{"formula": "AsCoZr", "sg": "F-43m", "xc": "hybrid DFT (HSE06)", "calculated band gap [eV]": 1.85}
{"formula": "AuCu2Y3", "sg": "P-3m1", "xc": "DFT (r2SCAN)", "calculated band gap [eV]": 0.00}
{"formula": "CuI4Mn", "sg": "I-4", "xc": "hybrid DFT (HSE06)", "calculated band gap [eV]": 0.00}
{"formula": "ClCs2I5Pa", "sg": "I4mm", "xc": "hybrid DFT (HSE06)", "calculated band gap [eV]": 3.25}
{"formula": "Cu2I4Mg", "sg": "P-42m", "xc": "hybrid DFT (HSE06)", "calculated band gap [eV]": 3.37}
{"formula": "FrZnCrF6", "sg": "Imma", "xc": "hybrid DFT (HSE06)", "calculated band gap [eV]": 5.41}
{"formula": "Cr4V2W3", "sg": "P-3m1", "xc": "DFT (r2SCAN)", "calculated band gap [eV]": 0.00}
{"formula": "BiCoO5Zn", "sg": "P21/c", "xc": "hybrid DFT (HSE06)", "calculated band gap [eV]": 1.88}
{"formula": "Na2PdF6", "sg": "P321", "xc": "hybrid DFT (HSE06)", "calculated band gap [eV]": 4.61}
{"formula": "InP3Sr3", "sg": "Pnma", "xc": "hybrid DFT (HSE06)", "calculated band gap [eV]": 1.43}
{"formula": "BaMgRu2Ge2", "sg": "P4mm", "xc": "hybrid DFT (HSE06)", "calculated band gap [eV]": 0.00}
{"formula": "C12H7Cl4NO2S", "sg": "P-1", "xc": "r2SCAN+rVV10", "calculated band gap [eV]": 3.53}
{"formula": "La2Rh4Ge3Si", "sg": "P-4m2", "xc": "DFT (r2SCAN)", "calculated band gap [eV]": 0.00}
{"formula": "BBr2KO3Zn2", "sg": "R32", "xc": "hybrid DFT (HSE06)", "calculated band gap [eV]": 5.41, "experimental value": "optical gap = 5.93 eV (UV absorption)"}
{"formula": "NiTiSnS3", "sg": "P21/m", "xc": "hybrid DFT (HSE06)", "calculated band gap [eV]": 0.55}
{"formula": "LiMnO6Os", "sg": "C2", "xc": "DFT (r2SCAN)", "calculated band gap [eV]": 0.49}
{"formula": "AgCl6Cs2Ru", "sg": "Fm-3m", "xc": "r2SCAN+rVV10", "calculated band gap [eV]": 0.61}
{"formula": "Na5O5Ru", "sg": "C2/m", "xc": "hybrid DFT (HSE06)", "calculated band gap [eV]": 1.51}
{"formula": "CuS2Y", "sg": "P2/m", "xc": "hybrid DFT (HSE06)", "calculated band gap [eV]": 2.11}
{"formula": "EuLiO9P3", "sg": "P-1", "xc": "hybrid DFT (HSE06)", "calculated band gap [eV]": 3.10}
{"formula": "CoPd5", "sg": "R32", "xc": "DFT (r2SCAN)", "calculated band gap [eV]": 0.00}
{"formula": "F7LaSi", "sg": "P21/c", "xc": "hybrid DFT (HSE06)", "calculated band gap [eV]": 9.89}
{"formula": "Cl6LiRb2Sb", "sg": "Fm-3m", "xc": "r2SCAN+rVV10", "calculated band gap [eV]": 3.22}
{"formula": "As5AuBa8", "sg": "I-4", "xc": "hybrid DFT (HSE06)", "calculated band gap [eV]": 1.39}
{"formula": "Ge2Mg4PdPt", "sg": "P-6m2", "xc": "hybrid DFT (HSE06)", "calculated band gap [eV]": 0.00}
{"formula": "PdRh2S4", "sg": "Fd-3m", "xc": "hybrid DFT (HSE06)", "calculated band gap [eV]": 0.00}
{"formula": "CsIMoO6", "sg": "Pna21", "xc": "DFT (r2SCAN)", "calculated band gap [eV]": 2.86, "experimental value": "band gap = 3.1 eV (approximate)"}
{"formula": "Li2P2Ra", "sg": "I4/mmm", "xc": "DFT (r2SCAN)", "calculated band gap [eV]": 0.65}
{"formula": "Ag2GaBSe4", "sg": "I-4", "xc": "hybrid DFT (HSE06)", "calculated band gap [eV]": 1.94}
{"formula": "LaCoAs2", "sg": "P4/nmm", "xc": "hybrid DFT (HSE06)", "calculated band gap [eV]": 0.00}
{"formula": "AlAuS2", "sg": "C2/c", "xc": "hybrid DFT (HSE06)", "calculated band gap [eV]": 1.49}
{"formula": "H2ILa", "sg": "R-3m", "xc": "hybrid DFT (HSE06)", "calculated band gap [eV]": 3.02}